DFT results

With r2SCAN meta-GGA, we obtain for Hf4CaN5 (R-3m, #166) a calculated band gap of 0.0 eV. Experimentally, Ag2PbP2O7 (P-1) has a volume of 14.17 Å³/atom (diffraction). Calculations on Ag2PbP2O7 (silver lead pyrophosphate) (P-1, #2) with r2SCAN meta-GGA yield a volume of 14 Å³ per atom.